| formula | space group | system | method | remark | result | measured |
|---|---|---|---|---|---|---|
| ilmenite-type ZnSiO$_{3}$ | R$\bar{3}$ | Ni-for-Zn substitution, 1 out of 8 | HSE06 | - | computed largest energy gap near the Fermi level 5.715 eV; computed gap between the highest occupied and lowest unoccupied levels 5.715 eV; total magnetic moment per cell 2 μB; max. atomic spin moment m$_{s}$ 1.733 μB | - |
| Al3PAs2 | I-4m2 | - | PBEsol | - | computed largest energy gap near the Fermi level 1.328 eV; computed gap between the highest occupied and lowest unoccupied levels 1.328 eV | - |
| Ba$_{2}$GaSnAs | P$\bar{1}$ | - | LC-ωPBE | doubtful | computed largest energy gap near the Fermi level 4.463 eV; computed gap between the highest occupied and lowest unoccupied levels 4.463 eV | - |
| LiTl$_{2}$GaF$_{6}$ | P$\bar{3}$m1 | neutral Tl vacancy defect, 30 atoms/cell | B3PW91 | - | computed largest energy gap near the Fermi level 3.993 eV; computed gap between the highest occupied and lowest unoccupied levels 1.951 eV; total magnetic moment per cell 1 μB; max. atomic spin moment m$_{s}$ 0.493 μB | - |
| Mg$_{2}$ZrTiN$_{4}$ | P2/m | neutral Ti vacancy defect, 48 atoms/cell | PBEsol | - | computed largest energy gap near the Fermi level 1.055 eV; computed gap between the highest occupied and lowest unoccupied levels 0.000 eV | - |
| cubic CsCdCl$_{3}$ | Pm$\bar{3}$m | Sb-for-Cd substitution, 1 out of 8 | r2SCAN+rVV10 | - | computed largest energy gap near the Fermi level 2.801 eV; computed gap between the highest occupied and lowest unoccupied levels 0.000 eV | undoped CsCdCl3 (P63/mmc): optical gap 4.75 eV (optical absorption) |
| BaLa2ZnO5 | I4/mcm | Au substituting for Zn, 1 in 4 | r2SCAN+D3(BJ)-ATM | - | computed largest energy gap near the Fermi level 2.634 eV; computed gap between the highest occupied and lowest unoccupied levels 0.539 eV | BaLa2ZnO5 (I4/mcm): optical gap 4.7 eV (roughly, from a Tauc plot for an indirect gap, at an unstated temperature, by diffuse reflectance, on a powder) |
| CuInW$_{2}$O$_{8}$ | P2 | S-for-O substitution (site 3 of 4), 1 out of 16 | LDA | - | computed largest energy gap near the Fermi level 0.594 eV; computed gap between the highest occupied and lowest unoccupied levels 0.594 eV | - |
| Pb$_{3}$TiO$_{5}$ | P2$_{1}$ | Al-for-Pb substitution (site 2 of 3), 1 out of 12 | DSH | - | computed largest energy gap near the Fermi level 1.699 eV; computed gap between the highest occupied and lowest unoccupied levels 1.533 eV; total magnetic moment per cell 1 μB | - |
| La$_{2}$Zr$_{2}$GeO$_{9}$ | C2/m | - | HSE06 | - | computed largest energy gap near the Fermi level 5.481 eV; computed gap between the highest occupied and lowest unoccupied levels 5.481 eV | - |
| U$_{3}$Pd$_{3}$Sb$_{4}$ | I$\bar{4}$3d | - | r2SCANh | - | computed largest energy gap near the Fermi level 0.590 eV; computed gap between the highest occupied and lowest unoccupied levels 0.590 eV; max. atomic spin moment m$_{s}$ 2.102 μB | - |
| CuC$_{2}$NH$_{2}$Br | - | Te-for-Br substitution in a sheet, 25% Te substitution | HSE06 | doubtful: a missing or small moment may come from starting with too little spin, or none | computed largest energy gap near the Fermi level 0.884 eV; computed gap between the highest occupied and lowest unoccupied levels 0.000 eV; total magnetic moment per cell 0.000 μB; max. atomic spin moment m$_{s}$ 0.001 μB | - |
| Sr$_{2}$CoB$_{2}$O$_{6}$ | C2/m | Lu-for-Sr substitution, 1 out of 6 | HSE06 | not the ground state; doubtful | computed largest energy gap near the Fermi level 1.873 eV | undoped Sr2CoB2O6 (C2/m): band gap 3.5 eV (powder, UV-vis diffuse reflectance) |
| CuHgSeBr | Pmma | - | r2SCAN+D3(BJ)-ATM+SOC | - | computed largest energy gap near the Fermi level 0.906 eV; computed gap between the highest occupied and lowest unoccupied levels 0.906 eV | - |
| Ag$_{2}$Al$_{2}$S$_{3}$Se | C2 | Cl-for-S substitution (site 1 of 2), 1 out of 12 | r2SCAN | - | computed largest energy gap near the Fermi level 2.003 eV; computed gap between the highest occupied and lowest unoccupied levels 0.000 eV | - |
| RbCN$_{5}$O$_{2}$ | P1 | Ba-for-Rb substitution, 1 out of 4 | r2SCAN50 | doubtful | computed largest energy gap near the Fermi level 4.374 eV | - |
| PtPbBi6I12 | R-3 | Te substituting for I (3-fold site), 1 in 24 | r2SCAN+rVV10 | - | computed largest energy gap near the Fermi level 1.315 eV; computed gap between the highest occupied and lowest unoccupied levels 0.000 eV | - |
| CdZnTe$_{2}$ | R3m | - | PBEsol | - | computed largest energy gap near the Fermi level 0.710 eV; computed gap between the highest occupied and lowest unoccupied levels 0.710 eV | - |
| ZrNb$_{3}$O$_{6}$ | R$\bar{3}$ | Ti-for-Nb substitution, 1 out of 12 | r2SCAN+D3(BJ)-ATM | - | computed largest energy gap near the Fermi level 0.552 eV; computed gap between the highest occupied and lowest unoccupied levels 0.552 eV | - |
| Rb$_{3}$RhF$_{6}$ | P$\bar{1}$ | - | DD-RSH-CAM | - | computed largest energy gap near the Fermi level 9.701 eV; computed gap between the highest occupied and lowest unoccupied levels 9.701 eV | - |
| WMo$_{2}$VTe$_{8}$ | P3m1 | neutral Te vacancy defect (site 6 of 8), 36 atoms/cell | r2SCAN | - | computed largest energy gap near the Fermi level 0.512 eV; computed gap between the highest occupied and lowest unoccupied levels 0.512 eV | - |
| KAuSe | Cmcm | - | PBEsol | - | computed largest energy gap near the Fermi level 1.740 eV; computed gap between the highest occupied and lowest unoccupied levels 1.740 eV | - |
| Ba$_{2}$MnS$_{3}$ | Pnma | neutral H interstitial, 48 atoms/cell | r2SCAN+rVV10 | not the ground state | computed largest energy gap near the Fermi level 1.657 eV; computed gap between the highest occupied and lowest unoccupied levels 0.000 eV | - |
| Ga$_{2}$Al$_{5}$Sb$_{7}$ | R3m | - | HSE06 | - | computed largest energy gap near the Fermi level 1.302 eV; computed gap between the highest occupied and lowest unoccupied levels 1.302 eV | - |